DFT results

As measured, Al0.5In0.5N (alloy, wurtzite, P63mc) has an optical gap of 2.56 eV (film, sputtered on sapphire, degenerate n-type 10^20-10^21 cm-3, Burstein-Moss shifted). With DFT-PBEsol, we obtain for InAlN2 (P3m1, trigonal) (+3% [0001] uniaxial strain, lateral dimensions fixed) a calculated band gap of 0.1 eV.
With PBE0, we obtain for HfSi4C5 (P3m1, trigonal) a calculated band gap of 2.4 eV.
With DFT-PBE, we obtain for CrVO4 (Cmmm) (started as P2/m) a density of 4.707 g/cm³, a mean distance to the nearest neighbour of 1.915 Å, a lattice constant a of 6.359 Å, a lattice constant b of 6.431 Å, a lattice constant c of 2.880 Å and a shortest distance from Cr to another atom of 1.919 Å.
Calculations on Ti2Ga2SnGe (P4mm, tetragonal) with revPBE yield a density of states within about 0.2 eV of the Fermi level of 0.637 states/eV per atom.
Calculations on a nanosheet of zinc(II) oxide with DFT-PBE yield a mean distance to the nearest neighbour of 2.015 Å, a height between the outermost atoms of 0.000 Å, a lattice constant a of 2.850 Å and a mean distance from the Zn site to its 4 nearest neighbours of 2.015 Å.
Calculations on Cd5Se2Te3 (Cm, monoclinic) with HSE06@PBE yield a calculated smallest direct gap of 1.184 eV.
Calculations on NbRu (P4/mmm, tetragonal) (-0.5% uniaxial strain parallel to [110]) with WC yield a density of states within about 0.2 eV of the Fermi level of 1.154 states/eV per atom and a mean Fermi velocity of 4.692 10⁵ m/s.
Experiment gives unstrained CuInO2 (3-layer polytype, R-3m) a highest zone-centre phonon of 678 cm⁻¹ (powder, Raman). Calculations on 2H-copper indium oxide (P6_3/mmc, hexagonal) (under +3.6% shear between [11-20] and [0001]) with vdW-DF-cx (remark: without LO-TO splitting) yield a highest zone-center phonon frequency of 695 cm-1.
Calculations on LaYAl2O6 (I-42m, tetragonal) with DFT-r2SCAN yield a formation energy of -3.6 eV/atom.
Calculations on MoTiN2 (P4/mmm) with PBEsol+SOC yield a mean Fermi velocity of 5.546 10⁵ m/s.
With PET-OMat-S (machine-learned potential), we obtain for TiAl2 (Cmmm) (+1.2% uniaxial strain along [100]) an energy relative to the unstrained cell of 1.053 meV/atom and a uniaxial stress, positive in tension of 1.732 GPa.
With DFT-PBEsol, we obtain for Sr2AlNbO6 (P4/mmm) (-2% biaxial strain in the (100) plane) a volume of 12 Å³/atom.
In experiments on CdAl2S4 (I-4), the optical gap is 3.94 eV (assuming a direct transition, at 85 K, from optical transmittance and reflectance, on a single crystal). Calculations on defect chalcopyrite cadmium aluminum sulfide (I-4, tetragonal) ((110) biaxial strain, ε = +2%) with HSE06@PBE yield a calculated band gap of 3.8 eV.
Calculations on SnCdO2 (Cm, monoclinic) (with the lattice vectors of SnGeO2) with DFT-r2SCAN yield a mean electron effective mass of 0.18 m_e.
Experiment gives C (P63/mmc) a volume of 8.82 Å³/atom (diffraction). With DFT (LDA), we obtain for hexagonal graphite (carbon) a volume of 9 Å³/atom.
With DFT-HSE06, we obtain for ScPb2TaO6 (Amm2, orthorhombic) a calculated band gap of 3.9 eV.
Calculations on AuAlN2 (R3m) with PET-MAD-S 1.6 (machine-learned potential) yield a volume of 12 Å³/atom.
Calculations on HfZr2N3 (P-3m1, trigonal) with DFT-PBEsol yield a density of states within about 0.2 eV of the Fermi level of 0.303 states/eV per atom.
Calculations on Pt2Ir2SiGe3 (Pm, monoclinic) with PET-OMat-S (machine-learned potential) yield a shear modulus (Hill average) of 72.48 GPa, a Young's modulus (Hill average) of 189.7 GPa, a Poisson's ratio (Hill average) of 0.309, a longitudinal speed of sound in a polycrystal of 4.458 km/s, a transverse speed of sound in a polycrystal of 2.344 km/s and an elastic Debye temperature of 309.3 K.
Calculations on NbVSi2 (Cmmm, orthorhombic) with DFT-PBE yield a density of 5.715 g/cm³, a mean distance to the nearest neighbour of 2.512 Å, a lattice constant a of 3.423 Å, a lattice constant b of 4.495 Å, a lattice constant c of 7.555 Å and a mean distance from the Nb site to its 12 nearest neighbours of 2.818 Å.
With DFT-r2SCAN, we obtain for ScGa2AlS6 (R3, rhombohedral) a hole mass (harmonic mean over directions) of 0.873 m_e.
Calculations on bismuth orthoniobate (Cmmm, orthorhombic) with r²SCAN+rVV10 (remark: doubtful: it includes the strain energy of another functional's geometry) yield a formation energy of -2.2 eV/atom.
With DFT-PBEsol, we obtain for zinc germanium dinitride (P3m1, trigonal) ((0001) biaxial strain, ε = +0.75%) a lattice constant a of 3.196 Å, a lattice constant c of 5.270 Å, a density of 5.915 g/cm³, a mean distance to the nearest neighbour of 1.879 Å, a longest distance from N to its first shell of neighbours of 2.077 Å and a strain normal to the (0001) plane of -0.363 %.
With DFT-PBE, we obtain for SnSi7C8 (R3m, rhombohedral) a volume of 11 Å³/atom.
With PBE+D3(BJ), we obtain for WMoS2Te2 (P3m1, trigonal) ((0001) biaxial strain, ε = +4.5%) a lattice constant a of 3.468 Å, a lattice constant c of 12.59 Å, a density of 7.584 g/cm³, a mean distance to the nearest neighbour of 2.552 Å, a shortest distance from Te to its first shell of neighbours of 2.734 Å and a longest distance from Te to its first shell of neighbours of 2.739 Å.
With PW91, we obtain for MgSc2Al (Fm-3m, cubic) a calculated band gap of 0.0 eV.
Calculations on GaAlP2 (Pmc2_1, orthorhombic) (+1.2% uniaxial strain parallel to [001]) with DFT-PBEsol yield a static dielectric constant of 12.
With DFT-PBEsol, we obtain for TaWCo6 (P-6m2, hexagonal) a density of 13.21 g/cm³, a mean distance to the nearest neighbour of 2.451 Å, a lattice constant a of 5.064 Å, a lattice constant c of 4.065 Å and a mean distance from the Ta site to its 12 nearest neighbours of 2.541 Å.
When unstrained BAs (F-43m) is measured, the volume is 13.63 Å³/atom (diffraction). With RPBE, we obtain for cubic boron monoarsenide (F-43m, cubic) ((001) biaxial strain, ε = -1.6%) a volume of 14 Å³/atom.
Calculations on PdNi6Cu2Sn3 (P-3m1, trigonal) ((0001) biaxial strain, ε = -3%) with r²SCAN+rVV10 yield a density of states within about 0.4 eV of the Fermi level of 0.507 states/eV per atom, an energy relative to the unstrained cell of 27.25 meV/atom and a mean in-plane stress, positive in tension of -11.54 GPa.
With SevenNet-0 (machine-learned potential), we obtain for GeZn3O4 (P3m1, trigonal) a formation energy of -1.3 eV/atom.
Experiment gives Mg0.5Zn0.5O (alloy) a band gap of 4.5 eV (film, metastable solid solution). Calculations on MgZnO2 (P4/mmm) (-4.5% uniaxial strain along [100]) with GW (G0W0 from PBE) yield a calculated band gap of 3.5 eV.